Calculated properties

NiAs-type titanium monoselenide | r2SCAN meta-GGA | calculated band-gap energy 0.0 eV
layered Li<sub>2</sub>MnO<sub>3</sub> | r2SCAN+U | calculated band-gap energy 2.9 eV; vs lab value: band gap 2.17 eV (powder, diffuse reflectance)
MgV<sub>3</sub>O<sub>8</sub> (space group C2/c, monoclinic) | r2SCAN+U | calculated band-gap energy 1.6 eV
Sr<sub>2</sub>FeNbO<sub>6</sub> (strontium iron niobate) (space group P2<sub>1</sub>/c, monoclinic) | r2SCAN+U | calculated band-gap energy 2.6 eV; vs lab value: Sr2FeNbO6 (cubic double perovskite, Fm-3m): band gap 2.06 eV
LaYO3 (space group Imma) | r2SCAN meta-GGA | calculated band-gap energy 4.3 eV
Ag<sub>4</sub>ZrS<sub>4</sub> (space group I-42m, tetragonal) | r2SCAN meta-GGA | calculated band-gap energy 1.6 eV
CsCuNpS3 (space group Cmcm) | r2SCAN+rVV10 | calculated band-gap energy 0.9 eV
Mn<sub>2</sub>PdO<sub>6</sub> (space group C2/m, monoclinic) | r2SCAN+U+rVV10 | calculated band-gap energy 1.9 eV
BeCdGe<sub>2</sub>P<sub>4</sub> (space group I-4, tetragonal) | r2SCAN meta-GGA | calculated band-gap energy 1.2 eV
BiSbOS<sub>2</sub> (space group P4/nmm, tetragonal) | r2SCAN+rVV10 | calculated band-gap energy 0.3 eV
Cd<sub>2</sub>OSe (space group I-42d, tetragonal) | r2SCAN meta-GGA | calculated band-gap energy 0.3 eV
ZrSeS (space group P3m1, trigonal) | r2SCAN+rVV10 | calculated band-gap energy 0.9 eV; vs lab value: ZrSeS (P-3m1): band gap 1.46 eV (single crystal, n-type, approximate)
BaCa<sub>2</sub>As<sub>2</sub> (space group P-3m1, trigonal) | r2SCAN+rVV10 | calculated band-gap energy 1.7 eV
SrCa<sub>2</sub>CuF<sub>8</sub> (space group P-1, triclinic) | r2SCAN meta-GGA | calculated band-gap energy 2.2 eV
LaFeN<sub>2</sub> (space group P3<sub>1</sub>21, trigonal) | r2SCAN meta-GGA | calculated band-gap energy 1.3 eV
FeCrF<sub>6</sub> (space group R-3, rhombohedral) | r2SCAN+U | calculated band-gap energy 2.4 eV
Eu<sub>2</sub>GeSe<sub>4</sub> (space group P2<sub>1</sub>, monoclinic) | r2SCAN+rVV10 | calculated band-gap energy 0.1 eV
Ca<sub>2</sub>Co<sub>3</sub>O<sub>8</sub> (space group P-1, triclinic) | r2SCAN+U | calculated band-gap energy 1.5 eV
RbAu(SeO<sub>4</sub>)<sub>2</sub> (space group C2/m, monoclinic) | r2SCAN meta-GGA | calculated band-gap energy 1.9 eV
LuBi<sub>3</sub>O<sub>6</sub> (space group R-3, rhombohedral) | r2SCAN meta-GGA | calculated band-gap energy 2.8 eV
K4I2O9 (space group P63/mmc) | r2SCAN meta-GGA | calculated band-gap energy 2.8 eV
chondrodite (Mg<sub>5</sub>Si<sub>2</sub>O<sub>8</sub>F<sub>2</sub>) | r2SCAN meta-GGA | calculated band-gap energy 6.0 eV
BaCu8As4 (space group I4/m) | r2SCAN meta-GGA | calculated band-gap energy 0.0 eV
MgPdPt<sub>2</sub>O<sub>6</sub> (space group Cmmm, orthorhombic) | r2SCAN meta-GGA | calculated band-gap energy 1.0 eV
BiCrO<sub>4</sub>F (space group C2/m, monoclinic) | r2SCAN meta-GGA | calculated band-gap energy 2.5 eV
LiNb<sub>2</sub>O<sub>5</sub> (space group Cmcm, orthorhombic) | r2SCAN meta-GGA | calculated band-gap energy 0.0 eV
Ba3Nb2O7 (space group I4/mmm) | r2SCAN meta-GGA | calculated band-gap energy 0.0 eV
pyrite-type rhodium diselenide (space group Pa-3, cubic) | r2SCAN meta-GGA | calculated band-gap energy 0.0 eV; vs lab value: RhSe2 (IrSe2 structure, Pnma): optical gap 0.6 eV (polycrystal, n-type)
NH<sub>4</sub>FePO<sub>4</sub>·H<sub>2</sub>O (space group Pc, monoclinic) | r2SCAN+U+rVV10 | calculated band-gap energy 3.3 eV
Ag<sub>2</sub>ZnSiS<sub>4</sub> (space group Pmn2<sub>1</sub>, orthorhombic) | r2SCAN meta-GGA | calculated band-gap energy 1.9 eV; vs lab value: Ag2ZnSiS4 (monoclinic, Pc): band gap 3.28 eV (direct)
Zn<sub>3</sub>Sb<sub>4</sub>O<sub>6</sub>F<sub>6</sub> (space group I-43m, cubic) | r2SCAN meta-GGA | calculated band-gap energy 3.5 eV
MgRuO4 (space group Pnc2) | r2SCAN meta-GGA | calculated band-gap energy 0.0 eV